Calculated properties

gallium aluminum phosphide GaAl$_2$P$_3$ (Cmc2$_1$)
functional: PBEsol
calculated band-gap energy: 1.65 eV

La-Ta-Nb-Ir compound LaTaNbIr$_2$ (I$\bar{4}$m2)
functional: PET-OMAD-S (machine-learned potential)
lowest optical phonon frequency at Γ (imaginary shown as negative): 86.29 cm^-1

Hf6Nb2VIn3 (Cmmm)
functional: r2SCAN
remark: doubtful
average volume per atom: 20.6 Å³ per atom

Ti-Mo-Al compound Ti$_2$MoAl$_3$ (P2/m)
functional: HSE06
average volume per atom: 15.5 Å³ per atom

Ru-Cu-Al compound RuCuAl$_4$ (P4/mcc)
functional: HSE06
remark: doubtful
lowest optical phonon frequency at Γ (imaginary shown as negative): 36.59 cm^-1

Na$_2$AgAsS$_4$ (I$\bar{4}$)
functional: HSE06
remark: doubtful
electron effective mass: 0.88 m₀

D019 Mn$_3$Ge, -0.75% uniaxial deformation along [0001]
functional: HSE06
mean density of states in a window of roughly ±0.2 eV centred on E$_F$: 0.503 states/eV per atom
spin polarization ratio near the Fermi energy: -54.21 %
max. atomic spin moment m$_s$: 4.273 Bohr magnetons
ΔE vs. the undeformed cell: 0.337 meV per atom
uniaxial tensile stress (negative in compression): -0.744 GPa
experiment: unstrained Mn3Ge (hexagonal, breathing kagome, P63/mmc): ordered moment = 2.2 μB (for Mn, 10 K, polarized neutron diffraction)

gadolinium gallium oxide GdGa$_3$O$_6$ (R3)
functional: AM05+U+SOC
remark: doubtful
hole effective mass (harmonic mean over directions): 2.220 m₀

In-Ga-Al compound InGa$_2$Al (Pmmm)
functional: HSE12
calculated band-gap energy: 0.00 eV

ZrTiSi2 (Pmn21)
functional: PBEsol
mean density of states in a window of roughly ±0.2 eV centred on E$_F$: 0.294 states/eV per atom
Hill shear modulus: 101.0 GPa
VRH Young's modulus: 248.3 GPa
ν$_{VRH}$: 0.230
polycrystalline longitudinal sound velocity: 7.515 km/s
transverse elastic wave velocity in the polycrystal: 4.452 km/s

yttrium lutetium chromium oxide Y$_2$LuCrO (P4/mmm), at 15 GPa
functional: PBEsol
remark: without LO-TO splitting
maximum zone-center phonon frequency (no LO-TO splitting): 539 cm^-1

BaAl$_2$SiSn (P3m1)
functional: r2SCAN
bulk resistivity × MFP, c direction: 135.0 10⁻¹⁶ Ω m²

alpha-GeSe
functional: LDA
calculated smallest valence-to-conduction band gap at the same k-point: 0.762 eV
experiment: smallest direct gap = 1.15 eV (single crystal, room-temperature absorption)

Mg2HfO4 (C2/m), -2.25% biaxial strain in the (100) plane
functional: TASK
calculated smallest valence-to-conduction band gap at the same k-point: 5.982 eV

BeHg$_3$Te$_3$S (R3m)
functional: PET-OMat-S (machine-learned potential)
ΔH$_f$: -0.20 eV atom⁻¹

Cs2MoOI5 (I4mm)
functional: PBEsol
remark: not the ground state
net spin moment: 0.11 μ_B/atom